Calculated properties

DFT (PBEsol) gives Co4IrPtNi2Al8 [Fmm2] a net magnetic moment of 0.07 μB/atom.
As measured, unstrained UGe2 (Cmmm) has a saturation moment per atom of 0.467 μB. DFT-LDA gives orthorhombic UGe2 [Cmmm, No. 65] ((100) in-plane biaxial strain of +3%) a net magnetic moment of 0.53 μB/atom.
r2SCAN meta-GGA gives TiV2CrN4 [Cmmm] (remark: doubtful: the run may have ended in a false, metastable or unconverged electronic or spin state) a net magnetic moment of 0.64 μB/atom.
As measured, Lu2Fe17 (Th2Ni17 type, P63/mmc) has a saturation moment per atom of 1.83 μB (4.2 K). HSE06 hybrid DFT predicts that Lu2Fe17 [R-3m] has a net magnetic moment of 2.31 μB/atom.
AM05 predicts that tetragonal Pt2NiZn [I4/mmm, No. 139] (ferromagnetic configuration) has a net magnetic moment of 0.24 μB/atom.
r2SCAN meta-GGA predicts that Ir12FeCo2 [I4/m] has a net magnetic moment of 0.56 μB/atom.
DFT (PBEsol) gives orthorhombic Co2Pd3Ni3 [Pmmm, No. 47] a net magnetic moment of 0.87 μB/atom.
DFT-LDA predicts that cubic TiCo7 [Fm-3m, No. 225] has a net magnetic moment of 0.98 μB/atom.
DFT (PBEsol) predicts that tetragonal Fe2Ni3Cu [P4/mmm, No. 123] ((110) in-plane biaxial strain of -1.5%) has a net magnetic moment of 1.10 μB/atom.
LDA (VWN) gives tetragonal Fe5Sn [P4/mmm, No. 123] a net magnetic moment of 1.95 μB/atom.
rVV10 predicts that tetragonal FePdP [P4/nmm, No. 129] has a net magnetic moment of 0.05 μB/atom.
As measured, UMn2Ge2 (I4/mmm) has a net moment of 1.2 μB/atom (roughly, at a low temperature, by pulsed-field magnetisation, on a single crystal). HISS gives tetragonal UMn2Ge2 [I4/mmm, No. 139] ((001) in-plane biaxial strain of +1.2%) a net magnetic moment of 2.26 μB/atom.
DFT (PBEsol) gives monoclinic V2Ti2O7 [C2/m, No. 12] a net magnetic moment of 0.36 μB/atom.
HSE06 hybrid DFT gives LaBiFe2O6 [Pmn21] a net magnetic moment of 1.00 μB/atom.
DFT (PBEsol) predicts that triclinic La4Ni3PtO10 [P-1, No. 2] ((001) in-plane biaxial strain of -1%) has a net magnetic moment of 0.16 μB/atom.
LDA+U predicts that rhombohedral SrFeSb2O6 [R3, No. 146] has a net magnetic moment of 0.40 μB/atom.
HSE06 hybrid DFT predicts that tetragonal Zr2FePd [P4/mmm, No. 123] (parallel spins) (remark: doubtful) has a net magnetic moment of 0.24 μB/atom.
PBEsol+SOC gives tetragonal MnNi5Al [P4/mmm, No. 123] (remark: not the ground state) a net magnetic moment of 0.00 μB/atom.
PBEsol+SOC predicts that cubic RbReF6 [Fm-3m, No. 225] has a net magnetic moment of 0.23 μB/atom.
HSE06 hybrid DFT predicts that trigonal BaIrSiO6 [P312, No. 149] (under +6.75% shear between [0001] and [11-20]) has a net magnetic moment of 0.33 μB/atom.
r2SCAN meta-GGA gives trigonal Hf2VS5Te [P3m1, No. 156] (constrained to the Hf2TaS5Te lattice) a net magnetic moment of 0.13 μB/atom.
LDA+U predicts that O'3-NaNiO2 [C2/m, No. 12] ((001) in-plane biaxial strain of +0.75%) has a net magnetic moment of 0.25 μB/atom.
r2SCAN-L predicts that Cu3TeF8 [C222] has a net magnetic moment of 0.08 μB/atom.
HISS predicts that orthorhombic La2Co4MgZn [Amm2, No. 38] (remark: doubtful: it relaxed to a cell whose proportions differ from the given one's by over 8%) has a net magnetic moment of 0.91 μB/atom.
SCAN predicts that cubic NbCo2Sb [Fm-3m, No. 225] has a net magnetic moment of 0.99 μB/atom.
DFT (PBEsol) predicts that tetragonal CoPtNi2Ag4 [I4mm, No. 107] has a net magnetic moment of 0.32 μB/atom.
AM05 predicts that trigonal Fe5Ga [P-3m1, No. 164] has a net magnetic moment of 1.92 μB/atom.
PBEsol+SOC predicts that orthorhombic MnFe5PtCo [Amm2, No. 38] has a net magnetic moment of 2.23 μB/atom.
Experiment gives Fe (Im-3m) a saturation moment per atom of 2.22 μB (magnetization). DFT (PBEsol) gives bcc Fe (moments aligned ↑↑↓) a net magnetic moment of 0.72 μB/atom.
r2SCAN+D3(BJ) predicts that beta-O [R-3m, No. 166] (under 1.5 GPa pressure) has a net magnetic moment of 1.00 μB/atom.
HSE06 hybrid DFT predicts that SrCoGaO6 [P312] has a net magnetic moment of 0.44 μB/atom.
DFT (PBEsol) gives FeCo4Ga3 [R-3m] (-3% biaxial strain in the (0001) plane) a net magnetic moment of 0.64 μB/atom.